Calculated properties

Compound & Space group & System & Functional & Remark & Result & lab value \\
\hline
ordered AlP$_{0.5}$As$_{0.5}$(100) surface & Pmn2$_{1}$ & t$_{film}$ = 9.8 Å & HSE & - & VBM depth below vacuum 6.10 eV & - \\
In6P5As & Pmm2 & - & r²SCAN & - & calculated widest band gap in the vicinity of the Fermi level 0.814 eV; calculated highest occupied to lowest unoccupied eigenvalue gap 0.814 eV & - \\
In$_{5}$Ga$_{2}$As$_{7}$ & R3m & neutral V$_{Ga}$ defect (site 2 of 2), 42-atom host supercell, chemical potentials taken from the elemental phases & HSE & doubtful: it includes the strain energy of another functional's geometry & defect formation energy 4.19 eV & - \\
Nb$_{4}$C$_{2}$SiGe(11$\bar{2}$0) surface & P$\bar{6}$m2 & t$_{film}$ = 4.8 Å & HSE & - & electronic density of states near the Fermi level (within about 0.2 eV) 0.278 states/eV per atom & - \\
Nb$_{2}$Si$_{3}$C$_{5}$ & P3m1 & B$_{C}$ defect (site 3 of 5), 1-in-20 replacement & BEEF-vdW & - & energy of substitution 0.91 eV & - \\
pyrite-type MgSe$_{2}$ & - & I$_{Se}$ defect, 1-in-16 replacement & GGA-PBEsol & - & energy of substitution 0.71 eV & - \\
gadolinium sulfofluoride (GdSF) & P4/nmm & Cl$_{S}$ defect, 1-in-8 replacement & GGA-PBEsol & - & calculated widest band gap in the vicinity of the Fermi level 1.131 eV; calculated highest occupied to lowest unoccupied eigenvalue gap 0.000 eV & undoped GdSF (P4/nmm): band gap 2.53 eV (optical absorption edge) \\
MgAgSn & F$\bar{4}$3m & neutral Mg$_{Ag}$ defect, supercell size: 24 atoms & GGA-PBEsol & - & electronic density of states near the Fermi level (within about 0.4 eV) 0.329 states/eV per atom & - \\
MgIrZn$_{2}$(100) surface & I4/mmm & t$_{film}$ = 3.8 Å & r²SCAN & doubtful & electronic density of states near the Fermi level (within about 0.2 eV) 0.506 states/eV per atom & - \\
L12 CoPt$_{3}$ & - & Ti$_{Co}$ defect, 1-in-8 replacement & HSE12 & - & electronic density of states near the Fermi level (within about 0.4 eV) 0.440 states/eV per atom; degree of spin polarisation around E$_{F}$ -2.74 %; total magnetization of the cell 26.72 Bohr magnetons; maximum local spin moment 2.598 Bohr magnetons & - \\
AgCu$_{2}$PSe$_{4}$(100) surface & I$\bar{4}$2m & t$_{film}$ = 14.3 Å & LDA & - & calculated band gap 0.78 eV & - \\
brookite TiO2 & Pbca & (010) surface, 4.6 Å film & HSE & - & CBM depth below vacuum 4.15 eV & TiO2 (phase not stated): electron affinity 4.1 eV \\
Cd$_{3}$Ga$_{2}$GeO$_{8}$ & Cm & neutral V$_{O}$ defect (site 7 of 8), 28-atom host supercell, chemical potentials taken from the elemental phases & r²SCAN & - & defect formation energy 4.74 eV & - \\
LaNiCuGa(11$\bar{2}$0) surface & R3m & t$_{film}$ = 6.3 Å & HSE12s & doubtful: it includes the strain energy of another functional's geometry & specific surface energy 1.22 J/m2 & - \\
Cs2 I6 Th1(0001) surface & P-3m1, #164 & thickness t = 20.5 Å & r²SCAN & - & calculated band gap 3.48 eV & - \\
ScCoNiGa & F-43m & neutral Sc-on-Co antisite, 32-atom cell & GGA-PBEsol & - & electronic density of states near the Fermi level (within about 0.4 eV) 0.650 states/eV per atom; degree of spin polarisation around E$_{F}$ 0.04 %; total magnetization of the cell 4.927 Bohr magnetons; maximum local spin moment 0.612 Bohr magnetons & - \\
FeCo2Ga4 & I4/mmm & - & PBEsol+DMFT & - & max. long-lived d moment (PM state) 0.379 Bohr magnetons; largest instantaneous d-electron local moment 1.774 Bohr magnetons & - \\
W$_{2}$TiMoSe$_{8}$ & Cm & Ta$_{W}$ defect (site 2 of 2), 1-in-4 replacement & r2SCAN+D3(BJ) & - & energy of substitution -0.86 eV & - \\
BaAg$_{2}$BiAs & P4/nmm & Rb$_{Ba}$ defect, 1-in-8 replacement & rev-vdW-DF2 & - & electronic density of states near the Fermi level (within about 0.4 eV) 0.298 states/eV per atom & - \\
Ni$_{2}$InSn$_{2}$ & - & (100)-oriented film, ~9 Å slab cut parallel to {100} of the tetragonal parent structure, with Si occupying the outermost Sn sites & HISS+SOC & - & calculated band gap 0.00 eV & - \\
Pt$_{7}$Ag$_{5}$ & Pmm2 & neutral Pt$_{Ag}$ defect (next to 5 Ag and 7 Pt), supercell size: 36 atoms & vdW-DF & - & electronic density of states near the Fermi level (within about 0.4 eV) 0.805 states/eV per atom & - \\
Ba2MgB2O6 & R-3m & Zn on the B site, 1 of 8 replaced & r²SCAN & - & lattice parameter a 5.420 Å; c 16.55 Å; mean dopant-site bond length (CN = 3) 1.794 Å; per-atom volume change ΔV/V$_{0}$ 2.463 % & - \\
rhombohedral lanthanum orthochromite & - & - & GGA-PBEsol & not the ground state & atomic volume 11.5 Å3/atom & volume 11.79 Å³/atom (diffraction) \\
yttrium aluminium monoclinic (Y$_{4}$Al$_{2}$O$_{9}$) & - & neutral V$_{O}$ defect (site 4 of 9), supercell size: 60 atoms & HSE & - & calculated widest band gap in the vicinity of the Fermi level 3.212 eV; calculated highest occupied to lowest unoccupied eigenvalue gap 3.212 eV & - \\